Simulation summary

HgHfN2 in P3m1 | DFT (PBEsol) (remark: doubtful: two programs disagree under PBEsol) | E_f: -0.64 eV atom⁻¹
BaPb in #194 | DFT (r2SCAN) (remark: doubtful) | D(E) averaged from about 0.2 eV below to about 0.2 eV above EF: 1.111 states/eV per atom | average Fermi velocity: 4.080 10⁵ m/s
C₃H₉Br₂IO in #15 | hybrid DFT (HSE06) (remark: doubtful) | mh* (harmonic average over directions): 3.406 m₀
CFN in #59 | rVV10 | softest optical mode frequency at q = 0 (negative if unstable): 57.42 1/cm
Ba2Bi2O5 in P21/c | HLE17 | median energy of optical transitions: 6.705 eV
In4Se5S3 in Cm, Cm order with 33% unlike pairs | rVV10 | relative energy vs. the Cm ordering with 44% heteroatomic pairs: -0.540 meV/atom
alpha-CTa₂ | PET-OMat-S (machine-learned potential) | atomic volume: 13.9 Å3/atom; vs experiment: volume = 13.77 Å³/atom (293 K, diffraction)
TaNb₃As₂P₂ in #5 | WC | D(E) averaged from about 0.2 eV below to about 0.2 eV above EF: 0.150 states/eV per atom
diamond-cubic Ge in #227 | DFT (PBEsol) | atomic volume: 23.0 Å3/atom; vs experiment: volume = 22.63 Å³/atom (298 K, diffraction)
LiAuZn2Ge in I4mm | DFT (r2SCAN) | E_f: -0.18 eV atom⁻¹
Ti3MoPb2 in Cmmm | SevenNet-l3i5 (machine-learned potential) | softest optical mode frequency at q = 0 (negative if unstable): 70.02 1/cm
V₂MoO₆ in #162 | PBEsol+DMFT | max. long-lived d moment (PM state): 1.429 Bohr magnetons | largest instantaneous d-shell moment m_inst: 1.980 Bohr magnetons | m*/m_band: 3.458
Ca₂HgO₂I₂ in #12 | DFT (r2SCAN) | theoretical density: 5.512 g/cm^3 | avg. NN distance rNN: 2.499 Å | lattice constant a: 11.94 Å | unit-cell edge length b: 4.032 Å | c: 8.542 Å | angle between the a and c axes of the conventional cell: 123.9 degrees
TiCrSb in #62 | hybrid DFT (HSE06) (remark: doubtful) | magnetic moment per atom: 0.00 Bohr magnetons per atom
FeAg8 in I4/mmm | BEEF-vdW | magnetic moment per atom: 0.32 Bohr magnetons per atom
LaRhP in #194 | PET-OMAD-S (machine-learned potential) | atomic volume: 20.0 Å3/atom
Pd₃Pt₃NiSn in #38 | DFT (PBEsol) | atomic volume: 14.8 Å3/atom
Ag₂CdCa₃Ga₂S₈ in #1, 8 GPa | PET-OMAD-S (machine-learned potential) | atomic volume: 18.4 Å3/atom
LaIn₃ in #221, lattice fixed to that of CaIn₃ | DFT (r2SCAN) | softest optical mode frequency at q = 0 (negative if unstable): 78.20 1/cm
MgTe in P-3m1 | DFT-LDA | bulk modulus B: 30 GPa
Nb₂CSe₂ in #166 | DFT (r2SCAN) | D(E) averaged from about 0.2 eV below to about 0.2 eV above EF: 0.209 states/eV per atom
V3Cr4 in R-3, +1% uniaxial strain along [0001] | DFT (r2SCAN) | average lateral strain: -0.422 %
ZrSn₂S₆ in #164 | r2SCAN+D3(BJ) | elastic constant C13: 10.22 GPa | elastic constant C33: 32.35 GPa | elastic constant C44: 9.64 GPa | VRH Poisson's ratio: 0.232
NaVBr₆ in #216 | hybrid DFT (HSE06) | strong-absorption onset (α = 10 μm⁻¹): 1.658 eV | R(589 nm): 28.25 % | 589 nm refractive index: 1.729 | extinction coefficient κ (λ = 589 nm): 1.481 | 193 nm refractive index: 1.257 | extinction coefficient κ (λ = 193 nm): 0.911
SnTiCl₆ in #225 | HSE06+BSE | median energy of optical transitions: 3.372 eV
La₂ScNi₉ in #166 | SevenNet-0 (machine-learned potential) | atomic volume: 14.6 Å3/atom
InS in #221 | GW (G0W0@PBEsol) | theoretical bandgap: 0.00 eV; vs experiment: InS (Pnnm): band gap = 1.9 eV (single crystal, 300 K, optical measurements)
Ti₂CoNi in #139, lattice fixed to that of Ti₂CoAl | DFT (PBEsol) | theoretical bandgap: 0.00 eV
MnZrO₃ in #161, (0001) in-plane biaxial strain of +1.5% | DFT (r2SCAN) | theoretical direct gap Eg,dir: 2.866 eV
C₁₂H₂₄MnN₆O₂S₄ in #14, 2 GPa | MACE-MPA-0+D3(BJ) (machine-learned potential) | atomic volume: 9.9 Å3/atom; vs experiment: C12H24MnN6O2S4 (P21/c) at ambient pressure: volume = 10.80 Å³/atom (200 K, diffraction)
HfPtGe in #186 | DFT (r2SCAN) | E_f: -0.97 eV atom⁻¹
MnB4 in Immm, +1.5% biaxial strain in the (001) plane | DFT (PBEsol) | magnetic moment per atom: 0.11 Bohr magnetons per atom